{"compound": "cubic HfZrMn4", "space_group": "F-43m, #216", "system": "uniaxial strain ε = +1% along [110]", "method": "GGA-PBEsol", "atomic volume [Å3/atom]": 14}
{"compound": "monoclinic Nb2Ta3", "space_group": "C2/m, #12", "method": "HISS", "atomic volume [Å3/atom]": 18}
{"compound": "monoclinic K2MgZnSTe2", "space_group": "Cm, #8", "method": "r²SCAN", "atomic volume [Å3/atom]": 31}
{"compound": "tetragonal SnGe5", "space_group": "P-4m2, #115", "method": "SOGGA", "atomic volume [Å3/atom]": 24}
{"compound": "trigonal GaAlBP3", "space_group": "P3m1, #156", "system": "at a pressure of 4 GPa", "method": "GGA-PBEsol", "atomic volume [Å3/atom]": 17}
{"compound": "monoclinic MgCd2HgSeTe3", "space_group": "Cm, #8", "method": "HISS+SOC", "atomic volume [Å3/atom]": 33}
{"compound": "Ir", "space_group": "I4/mmm", "method": "PET-OMat-S (machine-learned potential)", "atomic volume [Å3/atom]": 15, "measured": "Ir (Fm-3m): volume = 14.15 Å³/atom (diffraction)"}
{"compound": "Ga3SeP2", "space_group": "Immm", "method": "r²SCAN", "atomic volume [Å3/atom]": 18}
{"compound": "tetragonal Cu2MgGeTe4", "space_group": "I-4, #82", "method": "r²SCAN", "atomic volume [Å3/atom]": 28}
{"compound": "InBi", "space_group": "P4/nmm", "method": "HSE", "atomic volume [Å3/atom]": 31, "measured": "volume = 29.88 Å³/atom (diffraction)"}
{"compound": "tetragonal Ta4N3", "space_group": "I4/mmm, #139", "method": "GGA-PBEsol", "atomic volume [Å3/atom]": 12}
{"compound": "hexagonal K3P", "space_group": "P6_3/mmc, #194", "system": "(0001)-plane biaxial strain: +1.2%", "method": "GGA-PBEsol", "atomic volume [Å3/atom]": 35}